First-principles data

At the DFT-HSE06 level, tetragonal Ba2HfTiO6 (space group P4mm) shows a volume per atom of 13.7 Å^3/atom.
At the DFT-r2SCAN level, monoclinic Mn9Co8CuAl18 (space group C2/m) shows a volume per atom of 12.6 Å^3/atom.
According to DFT-r2SCAN, hexagonal Hf6PtSn2 (space group P-62m) has a volume per atom of 21.3 Å^3/atom.
According to r2SCAN+rVV10, chalcopyrite ZnSiSb2 has a volume per atom of 27.1 Å^3/atom.
According to r2SCAN+rVV10, TlLa(CO3)2 (space group C2/c) has a volume per atom of 14.6 Å^3/atom.
At the DFT-r2SCAN level, V8GaC4 (space group P63/mmc) shows a volume per atom of 11.1 Å^3/atom.
According to r2SCAN+U, monoclinic ScV2O6 (space group Pc) has a volume per atom of 10.7 Å^3/atom.
According to DFT-r2SCAN, hexagonal ScZrSn (space group P6_3/mmc) has a volume per atom of 22.1 Å^3/atom.
According to r2SCAN+rVV10, orthorhombic Hg2CdSeS2 (space group Cmc2_1) has a volume per atom of 26.5 Å^3/atom.
According to DFT-r2SCAN, tetragonal Mo2OsB2 (space group P4/mbm) has a volume per atom of 11.1 Å^3/atom.
According to r2SCAN+rVV10, trigonal MnCr2O8 (space group P-3) has a volume per atom of 12.9 Å^3/atom.
At the DFT-r2SCAN level, rhombohedral CaGeF6 (space group R-3) shows a volume per atom of 14.3 Å^3/atom.
At the DFT-HSE06 level, orthorhombic Ti3Sn7O20 (space group Cmmm) shows a volume per atom of 11.5 Å^3/atom.
At the DFT-r2SCAN level, CaCu5-type YFe5 (space group P6/mmm) shows a volume per atom of 14.9 Å^3/atom. In the lab, it shows a volume of 13.90 Å³/atom (diffraction).
According to DFT-HSE06, orthorhombic Sr2CdO3 (space group Cmcm) has a volume per atom of 18.4 Å^3/atom.
According to r2SCAN+D4, LiBiBr4 (space group C2/m) has a volume per atom of 30.5 Å^3/atom.
According to r2SCAN+rVV10, triclinic LiAg7Cd4Si4Te8Se8 (space group P1) has a volume per atom of 27.7 Å^3/atom.
According to DFT-r2SCAN, triclinic Pm15LuSe8O48 (space group P1) has a volume per atom of 12.9 Å^3/atom.
At the DFT-r2SCAN level, cubic V7Pt (space group Im-3m) shows a volume per atom of 13.3 Å^3/atom.
At the DFT-r2SCAN level, triclinic Au9Si2O8(NO3) (space group P1) shows a volume per atom of 15.1 Å^3/atom.
At the optB86b-vdW level, trigonal WSe11F72 (space group P-3) shows a volume per atom of 14.0 Å^3/atom.
At the DFT-r2SCAN level, orthorhombic Ta3NbRu2 (space group Cmmm) shows a volume per atom of 16.3 Å^3/atom.
According to r2SCANh, triclinic ZrZn16Ge15As8P24 (space group P1) has a volume per atom of 20.7 Å^3/atom.
At the DFT-r2SCAN level, LiGa (space group Fd-3m) shows a volume per atom of 14.7 Å^3/atom. Experiment gives it a volume of 14.54 Å³/atom (diffraction).